Simulation summary

At the DFT (LDA) level, sulvanite Cu3VS4 [P-43m] shows a lattice parameter along the a axis of 5.243 Å. When it is measured, a = 5.391 Å (sulvanite, X-ray diffraction).
According to BEEF-vdW, zincblende copper(I) bromide has a lattice parameter along the a axis of 5.810 Å. In the lab, CuBr (F-43m) shows a = 5.68 Å (cubic).
At the DFT-r2SCAN level, SnCs2P2Se6 [P2_1/c] shows a lattice parameter along the a axis of 10.240 Å, a lattice constant b of 13.059 Å, a c of 11.441 Å and an angle β between lattice vectors a and c of 94.37 degrees.
According to r²SCAN+rVV10, Heusler VRu2Si has a lattice parameter along the a axis of 5.884 Å.
At the vdW-DF-cx level, cadmium germanium phosphide chalcopyrite shows a lattice parameter along the a axis of 5.738 Å and a c of 10.829 Å. Experiment gives CdGeP2 (I-42d) a = 5.741, c = 10.775 Å (chalcopyrite, 298 K).
According to revPBE+D3, In3Lu5 [P6_3/mcm] has a lattice parameter along the a axis of 8.783 Å and a c of 6.251 Å.
At the r²SCAN+D4 level, pyrite iron disulfide [Pa-3] shows a lattice parameter along the a axis of 5.383 Å. Experimentally, FeS2 (Pa-3) has a = 5.4 Å (pyrite, polycrystal, natural mineral in ore, XRD Rietveld refinement).
According to revPBE+D3, rubidium titanyl arsenate [Pna2_1] has a lattice parameter along the a axis of 13.354 Å, a lattice constant b of 6.753 Å and a c of 10.770 Å. As measured, it has a = 13.261, b = 6.679, c = 10.769 Å (295 K, diffraction, on the paper's own axes).
According to DFT-HSE06, spinel cadmium chromium sulfide [Fd-3m] has a lattice parameter along the a axis of 10.283 Å. As measured, CdCr2S4 (Fd-3m) has a = 10.247 Å (cubic spinel, 300 K, X-ray diffraction).
At the r²SCAN+D3 level, stibnite-type bismuth sulfide shows a lattice parameter along the a axis of 11.359 Å, a lattice constant b of 3.984 Å and a c of 11.071 Å. In the lab, it shows a = 11.354, b = 3.991, c = 11.188 Å (diffraction, on the paper's own axes).
At the LAK level, MoPt2-type Pt2V shows a lattice parameter along the a axis of 2.772 Å, a lattice constant b of 3.860 Å and a c of 8.505 Å. When Pt2V (Immm) is measured, a = 2.724, b = 8.302 Å (X-ray powder diffraction, on the paper's own axes).
According to HSEsol, Pb2RbBr5 [I4/mcm] has a lattice parameter along the a axis of 8.338 Å and a c of 14.723 Å. When it is measured, a = 8.445, c = 14.593 Å (tetragonal (NH4)Pb2Br5 type, 300 K, synchrotron X-ray powder diffraction).
According to optB88-vdW, CsCl-type rhodium aluminide has a lattice parameter along the a axis of 2.999 Å. Experiment gives it a = 2.99 Å (CsCl type).
According to DFT-HSE06, D019 yttrium trialuminide has a lattice parameter along the a axis of 6.215 Å and a c of 4.695 Å. As measured, it has a = 6.276, c = 4.582 Å (Ni3Sn type, single crystal, X-ray diffraction).
At the revTPSS level, orthorhombic dicalcium germanide shows a lattice parameter along the a axis of 7.603 Å, a lattice constant b of 4.838 Å and a c of 9.015 Å. When Ca2Ge (Pnma) is measured, a = 7.734, b = 4.834, c = 9.069 Å (diffraction, on the paper's own axes).
At the AM05 level, Sn2BaS5 [Pccn] shows a lattice parameter along the a axis of 6.671 Å, a lattice constant b of 10.697 Å and a c of 11.460 Å. Experimentally, it has a = 6.674, b = 10.607, c = 11.394 Å (293 K, diffraction, on the paper's own axes).